Computed values

| Crystal | Space group | Theory | E_form [eV/atom] | expt. |
|---|---|---|---|---|
| Pd2Ga | Pnma | r²SCAN+rVV10 | -0.7 | formation enthalpy -193 kJ/mol (give or take 0.021, by high-temperature direct synthesis calorimetry) |
| Rb6ZnS4 | P63mc | r²SCAN+rVV10 | -1.3 | - |
| HfOsAs | P-62m | r2SCAN | -0.6 | - |
| vacancy-ordered double perovskite cesium zirconium bromide | - | r²SCAN+rVV10 | -1.9 | formation enthalpy -1665 kJ/mol (298 K) |
| Cs2Hg5Cd | Amm2 | r²SCAN+rVV10 | -0.2 | - |
| A15 trimolybdenum silicide | - | r2SCAN | -0.3 | formation enthalpy -125.2 kJ/mol (single crystal, 298 K) |
| ThMnRh2 | Fm-3m | r2SCAN | -0.6 | - |
| Ca3Sn4Te7 | R3 | r²SCAN+rVV10 | -1.0 | - |